Calculated properties

Within GGA-PBEsol, CdCaC2O6 (R-3) (keeping the CaMgC2O6 lattice) is found to have an orientationally averaged electronic relative permittivity εr,∞ of 3.180, a zero-frequency electronic refractive index (directional average) of 1.783 and a double refraction (ne − no) of -0.221.

CuPbSeF (P4/nmm) was studied in GGA-PBEsol (remark: doubtful), where its orientationally averaged electronic relative permittivity εr,∞ equals 11.75 and its zero-frequency electronic refractive index (directional average) equals 3.428.

Within GGA-PBEsol, ZnCsP (P-6m2) (remark: doubtful) is found to have an orientationally averaged electronic relative permittivity εr,∞ of 8.588 and a zero-frequency electronic refractive index (directional average) of 2.930.

rutile magnesium difluoride was studied in r²SCAN+D3(BJ)-ATM, where its orientationally averaged electronic relative permittivity εr,∞ equals 1.952, its zero-frequency electronic refractive index (directional average) equals 1.397 and its double refraction (ne − no) equals 0.013. In experiments on it, the electronic permittivity is 1.91 (rutile), the refractive index is 1.37 (at 2200 nm, Irtran-1) and the size of the birefringence is 0.012 (single crystal, green light, optically positive).

Sn2Mg2P3As (C2) was studied in GGA-PBEsol (remark: doubtful), where its orientationally averaged electronic relative permittivity εr,∞ equals 10.00 and its zero-frequency electronic refractive index (directional average) equals 3.163.

LiGeBiSe3 (P3m1) was studied in GGA-PBEsol (remark: doubtful), where its orientationally averaged electronic relative permittivity εr,∞ equals 17.52 and its zero-frequency electronic refractive index (directional average) equals 4.186.

Cd6TeS5 (P31m) was studied in GGA-PBEsol (remark: doubtful), where its orientationally averaged electronic relative permittivity εr,∞ equals 6.819 and its zero-frequency electronic refractive index (directional average) equals 2.611.

Al5GaAs6 (Pmm2) (+1.2% biaxial strain parallel to (001)) was studied in GGA-PBEsol (remark: doubtful), where its orientationally averaged electronic relative permittivity εr,∞ equals 10.31 and its zero-frequency electronic refractive index (directional average) equals 3.212.

Pb2CaS3 (P-3m1) was studied in GGA-PBEsol (remark: doubtful), where its orientationally averaged electronic relative permittivity εr,∞ equals 9.744 and its zero-frequency electronic refractive index (directional average) equals 3.122.

zinc silicon nitride (R3m) was studied in GGA-PBEsol (remark: doubtful), where its orientationally averaged electronic relative permittivity εr,∞ equals 6.145 and its zero-frequency electronic refractive index (directional average) equals 2.479. In experiments on ZnSiN2 (Pna21), the refractive index is 2.179 (film, at 676.4 nm, in the basal plane, TE min guided mode, assumed to be n_x).

Within GGA-PBEsol, ordered Mg0.25Zn0.75O (Pm) (ε = +1.5% along [001], all other strain components zero) (remark: doubtful) is found to have an orientationally averaged electronic relative permittivity εr,∞ of 4.452 and a zero-frequency electronic refractive index (directional average) of 2.110.

Within GGA-PBEsol, Sc2S2Te (Immm) (remark: doubtful) is found to have an orientationally averaged electronic relative permittivity εr,∞ of 10.98 and a zero-frequency electronic refractive index (directional average) of 3.314.

Within EV93, Pb3ZnSTe3 (R3m) is found to have an orientationally averaged electronic relative permittivity εr,∞ of 7.683, a strong-absorption onset (α = 10 μm⁻¹) of 1.976 eV, a power reflection coefficient at 589 nm of 33.21 %, a real refractive index (589 nm) of 3.569, an optical extinction coefficient at a wavelength of 589 nm of 0.706 and a real refractive index (193 nm) of 0.969.

dicesium uranyl tetrabromide (C2/m) was studied in PBEsol+U, where its orientationally averaged electronic relative permittivity εr,∞ equals 3.160 and its zero-frequency electronic refractive index (directional average) equals 1.778.

Within GGA-PBEsol, ZnInGaSe2Te2 (C2) (remark: doubtful) is found to have an orientationally averaged electronic relative permittivity εr,∞ of 9.485 and a zero-frequency electronic refractive index (directional average) of 3.080.

Ca2ZnTe3 (Immm) was studied in GGA-PBEsol (remark: doubtful), where its orientationally averaged electronic relative permittivity εr,∞ equals 10.13 and its zero-frequency electronic refractive index (directional average) equals 3.183.

AuAgCs6S2 (P-6m2) was studied in GGA-PBEsol, where its orientationally averaged electronic relative permittivity εr,∞ equals 4.139 and its zero-frequency electronic refractive index (directional average) equals 2.034.

ordered Ga0.5Al0.5As (P-4m2) (+1.8% [100]/[001] shear strain) was studied in GGA-PBEsol (remark: doubtful), where its orientationally averaged electronic relative permittivity εr,∞ equals 11.42 and its zero-frequency electronic refractive index (directional average) equals 3.380.

ordered Hg0.25Zn0.75S (P3m1) (-1% biaxial strain parallel to (0001)) was studied in r²SCAN (remark: doubtful), where its orientationally averaged electronic relative permittivity εr,∞ equals 6.152 and its zero-frequency electronic refractive index (directional average) equals 2.480.

Cs2Na2HgSb2 (R-3m) was studied in GGA-PBEsol (remark: doubtful), where its orientationally averaged electronic relative permittivity εr,∞ equals 6.120 and its zero-frequency electronic refractive index (directional average) equals 2.474.

CdMg3CsSb3 (Pmm2) was studied in GGA-PBEsol (remark: doubtful), where its orientationally averaged electronic relative permittivity εr,∞ equals 10.50 and its zero-frequency electronic refractive index (directional average) equals 3.240.

Cd2Li2TlRbTe4 (C222) was studied in r²SCAN, where its orientationally averaged electronic relative permittivity εr,∞ equals 6.827 and its zero-frequency electronic refractive index (directional average) equals 2.613.

β-Si3N4 (P63/m) (-2.4% uniaxial strain along [0001]) was studied in PBEsol+D3(BJ), where its orientationally averaged electronic relative permittivity εr,∞ equals 4.296, its zero-frequency electronic refractive index (directional average) equals 2.073 and its double refraction (ne − no) equals 0.000. Measurements on unstrained Si3N4 (P63/m) find an electronic permittivity of 4. Measurements on unstrained Si3N4 (β, P63/m) find a refractive index of 2.05 (at 589 nm, in the basal plane).

delafossite copper indium oxide (R-3m) was studied in GGA-PBEsol (remark: doubtful), where its orientationally averaged electronic relative permittivity εr,∞ equals 5.521 and its zero-frequency electronic refractive index (directional average) equals 2.350.